Relaxed structures from a DFT study of GaSb (F-43m) with Zn on 1.56% of the Ga sites (2.7×10²⁰ cm⁻³); periodic array of neutral dopants, at the undoped r2SCAN+rVV10 lattice

They can include metastable forms, forms that only their symmetry keeps from distorting, and reference structures, such as a clean host or a free molecule. Many lattices were held, and may come from another functional.

A doped cell (63 Ga, 64 Sb and 1 Zn atoms), relaxed in r2SCAN on the undoped crystal's lattice:
128
Lattice="0 12.2093 12.2093 12.2093 0 12.2093 12.2093 12.2093 0" pbc="T T T"
Zn 0 0 0
Ga 3.037 3.037 0.028
Ga 6.105 6.105 0.002
Ga 9.172 9.172 0.028
Sb 1.5 1.5 1.5
Sb 4.579 4.579 1.52
Sb 7.631 7.631 1.52
Sb 10.709 10.709 1.5
Ga 3.037 0.028 3.037
Ga 0.028 3.037 3.037
Ga 12.181 9.172 3.038
Ga 9.172 12.181 3.038
Ga 6.099 3.053 3.053
Ga 3.053 6.099 3.053
Ga 9.156 6.11 3.053
Ga 6.11 9.156 3.053
Sb 4.579 1.52 4.579
Sb 1.52 4.579 4.579
Sb 7.632 4.577 4.577
Sb 4.577 7.632 4.577
Sb 10.689 7.631 4.579
Sb 7.631 10.689 4.579
Sb 13.735 10.684 4.56
Sb 10.684 13.735 4.56
Ga 6.105 0.002 6.105
Ga 3.053 3.053 6.099
Ga 9.156 3.053 6.11
Ga 0.002 6.105 6.105
Ga 6.105 6.105 6.105
Ga 12.207 6.105 6.105
Ga 3.053 9.156 6.11
Ga 9.156 9.156 6.099
Ga 15.255 9.163 6.097
Ga 6.105 12.207 6.105
Ga 12.209 12.209 6.088
Ga 9.163 15.255 6.097
Sb 7.631 1.52 7.631
Sb 4.577 4.577 7.632
Sb 10.689 4.579 7.631
Sb 1.52 7.631 7.631
Sb 7.632 7.632 7.632
Sb 13.739 7.629 7.629
Sb 4.579 10.689 7.631
Sb 10.685 10.685 7.624
Sb 16.789 10.68 7.629
Sb 7.629 13.739 7.629
Sb 13.733 13.733 7.624
Sb 10.68 16.789 7.629
Ga 9.172 0.028 9.172
Ga 12.181 3.038 9.172
Ga 6.11 3.053 9.156
Ga 3.053 6.11 9.156
Ga 9.156 6.099 9.156
Ga 15.255 6.097 9.163
Ga 0.028 9.172 9.172
Ga 6.099 9.156 9.156
Ga 12.207 9.155 9.155
Ga 18.321 9.163 9.163
Ga 3.038 12.181 9.172
Ga 9.155 12.207 9.155
Ga 15.264 12.212 9.155
Ga 6.097 15.255 9.163
Ga 12.212 15.264 9.155
Ga 9.163 18.321 9.163
Sb 10.709 1.5 10.709
Sb 7.631 4.579 10.689
Sb 13.735 4.56 10.684
Sb 4.579 7.631 10.689
Sb 10.685 7.624 10.685
Sb 16.789 7.629 10.68
Sb 1.5 10.709 10.709
Sb 7.624 10.685 10.685
Sb 13.737 10.681 10.681
Sb 19.858 10.684 10.684
Sb 4.56 13.735 10.684
Sb 10.681 13.737 10.681
Sb 16.795 13.733 10.685
Sb 7.629 16.789 10.68
Sb 13.733 16.795 10.685
Sb 10.684 19.858 10.684
Ga 9.172 3.038 12.181
Ga 6.105 6.105 12.207
Ga 12.209 6.088 12.209
Ga 3.038 9.172 12.181
Ga 9.155 9.155 12.207
Ga 15.264 9.155 12.212
Ga 6.088 12.209 12.209
Ga 12.209 12.209 12.209
Ga 18.331 12.209 12.209
Ga 9.155 15.264 12.212
Ga 15.264 15.264 12.207
Ga 12.209 18.331 12.209
Sb 10.684 4.56 13.735
Sb 7.629 7.629 13.739
Sb 13.733 7.624 13.733
Sb 4.56 10.684 13.735
Sb 10.681 10.681 13.737
Sb 16.795 10.685 13.733
Sb 7.624 13.733 13.733
Sb 13.737 13.737 13.737
Sb 19.858 13.735 13.735
Sb 10.685 16.795 13.733
Sb 16.789 16.789 13.739
Sb 13.735 19.858 13.735
Ga 9.163 6.097 15.255
Ga 6.097 9.163 15.255
Ga 12.212 9.155 15.264
Ga 9.155 12.212 15.264
Ga 15.264 12.207 15.264
Ga 12.207 15.264 15.264
Ga 18.321 15.255 15.255
Ga 15.255 18.321 15.255
Sb 10.68 7.629 16.789
Sb 7.629 10.68 16.789
Sb 13.733 10.685 16.795
Sb 10.685 13.733 16.795
Sb 16.789 13.739 16.789
Sb 13.739 16.789 16.789
Sb 19.841 16.787 16.787
Sb 16.787 19.841 16.787
Ga 9.163 9.163 18.321
Ga 12.209 12.209 18.331
Ga 15.255 15.255 18.321
Ga 18.314 18.314 18.314
Sb 16.787 16.787 19.841
Sb 19.841 19.841 19.841
Sb 10.684 10.684 19.858
Sb 13.735 13.735 19.858
